Measurements on GaAs (F-43m) find a shear modulus of 46.6 GPa and a Poisson's ratio of 0.24. Measurements on GaAs (zincblende, F-43m) find a Young's modulus of 120 GPa. PET-OMAD-S (machine-learned potential) gives SC16 gallium arsenide a polycrystalline shear modulus in the Voigt-Reuss-Hill approximation of 37.99 GPa, a VRH-averaged elastic modulus E of 94.11 GPa, an elastic constant C11 of 108.1 GPa, an elastic constant C12 of 35.98 GPa, an elastic constant C44 of 39.35 GPa and a Poisson's ratio (Hill) of 0.239.
EAM (force field) gives Fe5Co4Pd [P4/m, No. 83] a polycrystalline shear modulus in the Voigt-Reuss-Hill approximation of 66.64 GPa, a VRH-averaged elastic modulus E of 178.6 GPa, an elastic constant C11 of 281.9 GPa, an elastic constant C12 of 107.2 GPa, an elastic constant C13 of 168.3 GPa and an elastic constant C33 of 221.8 GPa.
SevenNet-0 (machine-learned potential) gives Zn2ZrTiO6 [R3] a polycrystalline shear modulus in the Voigt-Reuss-Hill approximation of 40.62 GPa, a VRH-averaged elastic modulus E of 106.3 GPa, an elastic constant C11 of 211.1 GPa, an elastic constant C12 of 107.5 GPa, an elastic constant C13 of 45.73 GPa and an elastic constant C33 of 100.3 GPa.
Measurements on Mg2Pb (Fm-3m) find a shear modulus of 28.3 GPa, a Young's modulus of 68.2 GPa, a C11 of 71.7 GPa, a C12 of 22.1 GPa, a C44 of 30.9 GPa and a Poisson's ratio of 0.21. PBE gives Mg2Pb [Fm-3m] a polycrystalline shear modulus in the Voigt-Reuss-Hill approximation of 19.07 GPa, a VRH-averaged elastic modulus E of 48.07 GPa, an elastic constant C11 of 54.30 GPa, an elastic constant C12 of 22.95 GPa, an elastic constant C44 of 21.74 GPa and a Poisson's ratio (Hill) of 0.260.
PET-OMat-S (machine-learned potential) predicts that Ge5SiN8 [R-3m] has a polycrystalline shear modulus in the Voigt-Reuss-Hill approximation of 177.8 GPa, a VRH-averaged elastic modulus E of 417.8 GPa, an elastic constant C11 of 487.4 GPa, an elastic constant C12 of 104.0 GPa, an elastic constant C13 of 48.94 GPa and an elastic constant C33 of 549.8 GPa.
In the lab, unstrained AlSb (F-43m) shows a shear modulus of 31.9 GPa and a C11 of 88 GPa. In the lab, unstrained AlSb (cubic ZnS structure, F-43m) shows a C12 of 44.3 GPa and a C44 of 41.6 GPa. In the lab, unstrained AlSb (zincblende, F-43m) shows a Young's modulus of 79.4 GPa (isotropic polycrystal average) and a Poisson's ratio of 0.33. PET-OMat-S (machine-learned potential) gives aluminum antimonide (constrained to the GaSb lattice) a polycrystalline shear modulus in the Voigt-Reuss-Hill approximation of 28.19 GPa, a VRH-averaged elastic modulus E of 71.35 GPa, an elastic constant C11 of 76.35 GPa, an elastic constant C12 of 37.93 GPa, an elastic constant C44 of 36.45 GPa and a Poisson's ratio (Hill) of 0.266.
SevenNet-l3i5 (machine-learned potential) gives MnFe3 [Cmmm] a polycrystalline shear modulus in the Voigt-Reuss-Hill approximation of 69.38 GPa, a VRH-averaged elastic modulus E of 170.1 GPa, a Poisson's ratio (Hill) of 0.225, a longitudinal acoustic velocity (polycrystalline average) of 4.775 km/s, a transverse acoustic velocity vT in polycrystalline form of 2.843 km/s and a Debye temperature (elastic) of 424.4 K.
WC predicts that ordered CuIn0.5Al0.5O2 [P-3m1, No. 164] (constrained to the Cu2InGaO4 lattice) has a polycrystalline shear modulus in the Voigt-Reuss-Hill approximation of 41.44 GPa, a VRH-averaged elastic modulus E of 111.8 GPa, an elastic constant C11 of 166.1 GPa, an elastic constant C12 of 68.11 GPa and an elastic constant C13 of 86.89 GPa.
MACE-MPA-0+D3(BJ) (machine-learned potential) gives GeZrO4 [R-3m, No. 166] (remark: doubtful: it relaxed to a cell whose proportions differ from the given one's by over 8%) a polycrystalline shear modulus in the Voigt-Reuss-Hill approximation of 73.07 GPa, a VRH-averaged elastic modulus E of 197.4 GPa, an elastic constant C11 of 313.2 GPa, an elastic constant C12 of 169.7 GPa, an elastic constant C13 of 190.7 GPa and an elastic constant C33 of 261.8 GPa.
Stillinger-Weber (force field) predicts that ordered Cd0.4Zn0.6S0.6Se0.4 [R3m, No. 160] has a polycrystalline shear modulus in the Voigt-Reuss-Hill approximation of 35.49 GPa, a VRH-averaged elastic modulus E of 91.30 GPa, an elastic constant C11 of 122.2 GPa, an elastic constant C12 of 46.42 GPa, an elastic constant C13 of 44.46 GPa and an elastic constant C33 of 125.8 GPa.
PET-OMAD-S (machine-learned potential) gives Sc3InAl2N6 [P3m1, No. 156] a polycrystalline shear modulus in the Voigt-Reuss-Hill approximation of 140.2 GPa, a VRH-averaged elastic modulus E of 345.2 GPa, an elastic constant C11 of 421.1 GPa, an elastic constant C12 of 125.7 GPa, an elastic constant C13 of 93.49 GPa and an elastic constant C33 of 457.2 GPa.
SevenNet-0 (machine-learned potential) predicts that RuRhAgAl [F-43m, No. 216] has a polycrystalline shear modulus in the Voigt-Reuss-Hill approximation of 12.33 GPa, a VRH-averaged elastic modulus E of 36.08 GPa, an elastic constant C11 of 174.5 GPa, an elastic constant C12 of 160.6 GPa, an elastic constant C44 of 18.03 GPa and a Poisson's ratio (Hill) of 0.464.
PET-OMat-S (machine-learned potential) predicts that ordered CdS0.4Se0.4Te0.2 [R3m, No. 160] has a polycrystalline shear modulus in the Voigt-Reuss-Hill approximation of 15.35 GPa, a VRH-averaged elastic modulus E of 41.31 GPa, an elastic constant C11 of 65.44 GPa, an elastic constant C12 of 36.13 GPa, an elastic constant C13 of 30.67 GPa and an elastic constant C33 of 76.51 GPa.
SevenNet-0 (machine-learned potential) gives Ag2ZnSnTe4 [Ama2] a polycrystalline shear modulus in the Voigt-Reuss-Hill approximation of 6.39 GPa, a VRH-averaged elastic modulus E of 18.05 GPa, an ω_max(Γ) of the simulation cell of 176.7 cm^-1, an energy per atom referenced to the I-4 atomic arrangement of 38.60 meV/atom, a Poisson's ratio (Hill) of 0.412 and a longitudinal acoustic velocity (polycrystalline average) of 2.751 km/s.
SevenNet-l3i5 (machine-learned potential) gives Na6Te2O8FCl [Fm-3m, No. 225] a polycrystalline shear modulus in the Voigt-Reuss-Hill approximation of 13.92 GPa, a VRH-averaged elastic modulus E of 36.19 GPa, an elastic constant C11 of 46.19 GPa, an elastic constant C12 of 22.03 GPa, an elastic constant C44 of 15.31 GPa and a Poisson's ratio (Hill) of 0.300.
Experimentally, CuI (F-43m) has a C11 of 45.1 GPa (sphalerite), a C12 of 30.7 GPa (sphalerite) and a C44 of 18.2 GPa (sphalerite). GFN1-xTB (tight binding) predicts that gamma-copper iodide [F-43m, No. 216] has a polycrystalline shear modulus in the Voigt-Reuss-Hill approximation of 16.97 GPa, a VRH-averaged elastic modulus E of 46.03 GPa, an elastic constant C11 of 66.54 GPa, an elastic constant C12 of 46.50 GPa and an elastic constant C44 of 24.17 GPa.
EAM (force field) predicts that CoPdNi6 [P4/mmm, No. 123] has a polycrystalline shear modulus in the Voigt-Reuss-Hill approximation of 70.12 GPa, a VRH-averaged elastic modulus E of 185.1 GPa, an elastic constant C11 of 226.8 GPa, an elastic constant C12 of 146.4 GPa, an elastic constant C13 of 144.4 GPa and an elastic constant C33 of 216.4 GPa.
LDA predicts that antifluorite dipotassium oxide [Fm-3m, No. 225] has a polycrystalline shear modulus in the Voigt-Reuss-Hill approximation of 16.29 GPa, a VRH-averaged elastic modulus E of 42.85 GPa, an elastic constant C11 of 75.53 GPa, an elastic constant C12 of 20.13 GPa and an elastic constant C44 of 11.25 GPa.
PBEsol predicts that SrHfSb2Te2 [P4mm] (remark: doubtful) has a polycrystalline shear modulus in the Voigt-Reuss-Hill approximation of 33.21 GPa, a VRH-averaged elastic modulus E of 83.89 GPa, an elastic constant C11 of 103.7 GPa, an elastic constant C12 of 60.49 GPa, an elastic constant C13 of 26.99 GPa and an elastic constant C33 of 100.0 GPa.
As measured, GaSb (F-43m) has a shear modulus of 34.2 GPa (isotropic average of measured elastic constants), a Young's modulus of 76 GPa (cubic, 298 K), a C11 of 90.89 GPa (zinc blende), a C12 of 40.23 GPa (cubic), a C44 of 43.16 GPa (298 K, ultrasonic wave velocities) and a Poisson's ratio of 0.3 (sphalerite). PBEsol gives gallium antimonide a polycrystalline shear modulus in the Voigt-Reuss-Hill approximation of 30.84 GPa, a VRH-averaged elastic modulus E of 76.83 GPa, an elastic constant C11 of 79.51 GPa, an elastic constant C12 of 35.72 GPa, an elastic constant C44 of 38.81 GPa and a Poisson's ratio (Hill) of 0.245.
PET-OMat-S (machine-learned potential) gives B6N5P [R3, No. 146] a polycrystalline shear modulus in the Voigt-Reuss-Hill approximation of 294.9 GPa, a VRH-averaged elastic modulus E of 666.7 GPa, an elastic constant C11 of 737.5 GPa, an elastic constant C12 of 132.2 GPa, an elastic constant C13 of 43.20 GPa and an elastic constant C33 of 794.6 GPa.
GFN1-xTB (tight binding) gives InGa3Al2P6 [Cm, No. 8] a polycrystalline shear modulus in the Voigt-Reuss-Hill approximation of 36.25 GPa and a VRH-averaged elastic modulus E of 92.89 GPa.
PET-MAD-S 1.6 (machine-learned potential) predicts that GaBPAs [R3m, No. 160] has a polycrystalline shear modulus in the Voigt-Reuss-Hill approximation of 70.52 GPa, a VRH-averaged elastic modulus E of 170.8 GPa, an elastic constant C11 of 179.6 GPa, an elastic constant C12 of 42.00 GPa, an elastic constant C13 of 49.90 GPa and an elastic constant C33 of 256.2 GPa.
PBEsol predicts that 2H-Si0.5Ge0.5 has a polycrystalline shear modulus in the Voigt-Reuss-Hill approximation of 56.71 GPa, a VRH-averaged elastic modulus E of 138.0 GPa and a relative energy vs. the P3m1 polymorph of 9.89 meV/atom.